KNaSiF₆ (P4₂/mmc) was studied in r2SCAN, where its cell volume per atom equals 13.9 Å^3/atom. When KNaSiF6 (Pnma) is measured, the volume is 13.94 Å³/atom (diffraction). Within r2SCAN, KHSeO₃ (P1̄) is found to have a cell volume per atom of 14.2 Å^3/atom. MgAlO(PO₄) (P2₁/c) was studied in r2SCAN, where its cell volume per atom equals 12.4 Å^3/atom. CsFeSi₂O₆ (P1) was studied in r²SCAN+U, where its cell volume per atom equals 16.5 Å^3/atom.